Calculated properties

Crystal; Symmetry; Case; Method; Compression modulus [GPa]; measured
SrHfSb2Te2; P4mm; -; PET-OMAD-S (machine-learned potential); 49; -
AgCrSeTe; R3m; -; SevenNet-0 (machine-learned potential); 54; -
wurtzite CdTe; P63mc; -; PET-MAD-S 1.6 (machine-learned potential); 38; CdTe (cubic, F-43m): bulk modulus = 42.4 GPa (298 K)
CrTi6C4Zr; P-6m2; -; PET-OMat-S (machine-learned potential); 153; -
NbWCr2N2; P4mm; -; PET-OMat-S (machine-learned potential); 302; -
Al2PAs; R3m; -; PBE+D3; 77; -
FeSi-type RuSi; P2_13; -; revPBE; 201; -
Ga4Sb3Bi; P-4m2; -; DFT (PBE); 42; -
rock-salt InN; Fm-3m; on the lattice of ZrN; DFT (PBE); 226; unstrained InN (Fm-3m): bulk modulus = 170 GPa
GaAlN2; Pmn2_1; -; DFT (PBEsol); 196; -
CsRbFe4As4; Cmmm; -; PET-OMat-S (machine-learned potential); 32; -
TiVMn; Imma; -; MACE-MPA-0 (machine-learned potential); 182; -